compound & symmetry & system & measured & theory & remark & result \\
\hline
RbLi2F3 & Immm & - & - & r²SCAN & - & theoretical smallest direct gap 8.404 eV \\
RuGa2 & Fddd & at the lattice parameters of RuAl2 & - & WC & doubtful: the gap is so narrow that the bands may be crossed or inverted & theoretical smallest direct gap 0.826 eV \\
Mg2In2O5 & R3m & +3% [0001] uniaxial strain & - & HSE06 & - & theoretical smallest direct gap 3.100 eV \\
Ca2MgPAs & Cmc2_1 & (010) in-plane biaxial strain of +0.8% & - & PBEsol & - & theoretical smallest direct gap 1.441 eV \\
K2NaSb & F-43m & - & - & HSE06 & - & theoretical smallest direct gap 1.339 eV \\
ordered In0.5Ga0.5S & P2_1/m & (010) in-plane biaxial strain of +2.4% & - & HSE06 & - & theoretical smallest direct gap 2.044 eV; energy relative to the unstrained cell 2.979 meV/atom; mean in-plane stress, positive in tension 0.623 GPa \\
Pb3Ge2SeTe4 & R3m & at the lattice parameters of Pb3Sn2SeTe4 & - & HSE06 & - & theoretical smallest direct gap 1.120 eV \\
Al3P2As & P3m1 & - & - & N12-SX & - & theoretical smallest direct gap 3.420 eV \\
InAl2PAs2 & I-4m2 & -2% [110] uniaxial strain & - & r²SCAN & - & theoretical smallest direct gap 1.649 eV \\
spinel Mg2SiO4 & - & uniaxial ε_[111] = +3%, ε_⊥ = 0 & unstrained Mg2SiO4 (forsterite, Pnma): band gap 8.7 eV (300 K, normal-incidence specular reflectance) & PBEsol & - & theoretical smallest direct gap 4.567 eV \\
KAgZn3O4 & Cm & - & - & HLE17 & - & theoretical smallest direct gap 1.349 eV \\
orthorhombic BaSi2 & Pnma & +0.5% uniaxial strain along [001] & BaSi2 (Pnma): smallest direct gap 1.39 eV (film, 500 nm, 295 K, direct absorption edge from photocurrent spectrum) & r²SCAN & - & theoretical smallest direct gap 1.159 eV \\
ordered Pb2CdS1.5Se1.5 & C2/m & uniaxial ε_[010] = +2.25%, ε_⊥ = 0 & - & GW (G0W0 from r2SCAN) & - & theoretical smallest direct gap 1.154 eV \\
KSnAlF6 & P1 & - & - & r²SCAN & doubtful: this method may have relaxed the cell to another structure than the given one & theoretical smallest direct gap 5.444 eV \\
ordered Rb0.6Li0.4I & Immm & - & - & HSEsol & - & theoretical smallest direct gap 4.351 eV \\
TeO3 & R-3c & -0.8% uniaxial strain along [0001] & - & DD-PBE0 & - & theoretical smallest direct gap 3.279 eV \\
ScAlO2Cl2 & Pmm2 & - & - & DD-RSH-CAM & - & theoretical smallest direct gap 7.472 eV \\
ordered Sc0.75Al0.25N & C2/m & (001) in-plane biaxial strain of -0.75% & - & vdW-DF2 & - & theoretical smallest direct gap 1.523 eV \\
NaCl-type BaO & - & (001) in-plane biaxial strain of -1.2% & unstrained BaO (NaCl type, Fm-3m): smallest direct gap 3.98 eV (single crystal, 2 K, direct gap at X point) & optB88-vdW & - & theoretical smallest direct gap 1.998 eV \\
Mg3PBr3 & Pm-3m & - & - & HSE06 & - & theoretical smallest direct gap 2.403 eV; hole mass (harmonic mean over directions) 0.540 m_e; shear modulus (Hill average) 33.83 GPa; Young's modulus (Hill average) 83.06 GPa; elastic constant C11 97.40 GPa; elastic constant C12 27.54 GPa \\
TiGeO4 & Cmmm & -1.5% [001] uniaxial strain & - & r²SCAN & - & theoretical smallest direct gap 1.739 eV \\
Ti3N4 & R-3m & on the lattice of Hf3N4 & - & r²SCAN & doubtful: the gap is so narrow that the bands may be crossed or inverted & theoretical smallest direct gap 0.320 eV \\
MgB2GeO6 & R-3 & (11-20) in-plane biaxial strain of +4.5% & - & HISS+SOC & - & theoretical smallest direct gap 7.162 eV \\
TlSrFCl2 & P2_1/m & at the lattice parameters of TlCdFCl2 & - & HSE06 & - & theoretical smallest direct gap 5.297 eV \\